Calculated properties

CaCoN (P4_2/mmc, No. 131); DFT-r2SCAN; net magnetic moment μ 0.00 μ_B/atom
ScIn3Se6 (R3, No. 146); DFT-HSE06; theoretical energy gap 1.23 eV
zincblende aluminum phosphide; G0W0@HSE06; lowest direct QP gap from one-shot GW starting from HSE06 4.61 eV; excess of the smallest direct quasiparticle bandgap over the fundamental one in one-shot GW from HSE06 1.76 eV; vs expt.: smallest direct gap = 3.6 eV (298 K)
La4AuIn12 (Im-3m), (111) surface; DFT-r2SCAN; E_vac − EF 3.88 eV
lithium perchlorate (LiClO4) (Pnma, No. 62); the RPA on formation and cohesion (on r²SCAN's orbitals); atomisation energy per atom within the random phase approximation (RPA) 2.62 eV/atom; energy of formation from the elements within the RPA -0.55 eV/atom; vs expt.: formation enthalpy = -0.65768 eV/atom (298.15 K)
Mn10Ge3Si3 (P-62m, No. 189); DFT-r2SCAN; shear modulus of elasticity 76 GPa; Young's modulus 192 GPa
Ti3Pt (210) surface (Pm-3n, No. 223); DFT-r2SCAN; surface formation energy 2.23 J m-2
Ni(NH3)2C2O4 (C2/m, No. 12); r²SCAN+rVV10; ρ 2.22 g/cm3; energy relative to the most stable decomposition products 30 meV per atom; cohesive energy Ec 4.52 eV/atom
tricalcium aluminate (Ca3Al2O6) (I4/mmm, No. 139); diffusion Monte Carlo on cohesion (with LDA's fixed nodes); DMC cohesive energy 5.93 eV/atom
NaLi2BP2O8 (P-1); r²SCAN+rVV10; mean atomic volume 10.3 A^3/atom; vs expt.: volume = 10.50 Å³/atom (293 K, diffraction)
TiVW2 (Fm-3m, No. 225); DFT-r2SCAN; formation energy per atom 0.04 eV/atom
Er2CoAl3 (P6_3/mmc, No. 194); DFT-r2SCAN (remark: 4f moments left out); net magnetic moment μ 0.00 μ_B/atom
Tm6IO12 (R-3, No. 148); DFT-r2SCAN; ρ 8.90 g/cm3; energy relative to the most stable decomposition products -31 meV per atom; electronic density of states at the Fermi level N(EF) 0.03 per eV per atom
Y2Ru (I4/mcm), (211) surface; DFT-r2SCAN; E_vac − EF 2.69 eV
Ba5Sb4 (Cmce, No. 64); DFT-r2SCAN; shear modulus of elasticity 16 GPa; Young's modulus 40 GPa
MgFeTi4O10 (Amm2, No. 38); r²SCAN+U; net magnetic moment μ 0.00 μ_B/atom
CaCrO(PO4) (C2/c, No. 15); r²SCAN+U; max. atomic moment 2.26 Bohr magnetons; μ0M 0.00 T; energy of the lowest non-ferromagnetic order relative to the ferromagnetic state -34 meV per magnetic atom
Ti4As3 (110) surface (I-43d, No. 220); DFT-PBEsol; surface formation energy 1.72 J m-2
YTiSi (F-43m, No. 216); DFT-r2SCAN; formation energy per atom -0.40 eV/atom
gahnite (zinc aluminate); derived from AFQMC on cohesion (with the RPA's size correction); electron correlation contribution to the cohesive energy 1.79 eV/atom
Li2PbGeS4 (I-42m, No. 121); DFT-r2SCAN; K0 41 GPa
Mg5Se4S (Immm, No. 71); G0W0@r²SCAN (with r²SCAN's spin-orbit coupling added); theoretical minimum direct band gap (G0W0+SOC) 3.63 eV; theoretical minimum direct gap minus fundamental gap from G0W0 with spin-orbit coupling 0.06 eV
layered lithium cobalt oxide (R-3m, No. 166), no spin; DFT-r2SCAN; formation energy per atom -1.75 eV/atom; vs expt.: LiCoO2 (R-3m): formation enthalpy = -678.1 kJ/mol (powder, 298 K, high-temperature oxide melt drop solution calorimetry)
NiNb3S6 (P6322); DFT-r2SCAN; formation energy per atom -1.19 eV/atom